Q: What does r2SCAN+D3 give for LaOBr (space group P4/nmm)?
A: The a-axis length is 4.144 Å and the unit-cell edge length c is 7.433 Å.
Experiment gives LaOBr (P4/nmm) a = 4.145, c = 7.359 Å (PbFCl type).

Task: estimate the vdW-DF2 result for rock salt LaSe (space group Fm-3m).
Answer: a-axis length 6.284 Å
Experiment gives it a = 6.066 Å (NaCl type).

Task: estimate the r²SCAN result for Pt2B (space group P63/mmc).
Answer: a-axis length 2.928 Å and unit-cell edge length c 10.333 Å

Q: What does RPBE give for chalcostibite CuSbS2 (space group Pnma)?
A: The a-axis length is 6.230 Å, the lattice parameter b is 3.881 Å and the unit-cell edge length c is 14.818 Å.
As measured, it has a = 6.021, b = 3.802, c = 14.501 Å (orthorhombic chalcostibite, powder XRD, on the paper's own axes).

Task: estimate the HSEsol result for B2 TiOs (space group Pm-3m).
Answer: a-axis length 3.052 Å
Experiment gives it a = 3.07 Å (CsCl type).

Q: What does HSE give for α-Bi2O2(SeO3) (space group Aem2)?
A: The a-axis length is 11.674 Å, the lattice parameter b is 16.487 Å and the unit-cell edge length c is 5.500 Å.
Experimentally, Bi2O2(SeO3) (Aem2) has a = 11.425, b = 16.244, c = 5.487 Å (293 K, diffraction, on the paper's own axes).

Task: estimate the AM05 result for CdCl2-type CoCl2 (space group R-3m) (remark: it relaxed far from the starting structure).
Answer: a-axis length 3.427 Å and unit-cell edge length c 28.430 Å
In experiments on it, a = 3.54 Å (CdCl2 type).

Q: What does r2SCAN+D3 give for Na2ZnSn2S6 (space group Fdd2)?
A: The a-axis length is 12.988 Å, the lattice parameter b is 23.441 Å and the unit-cell edge length c is 7.227 Å.
As measured, it has a = 12.951, b = 23.58, c = 7.285 Å (293 K, diffraction, on the paper's own axes).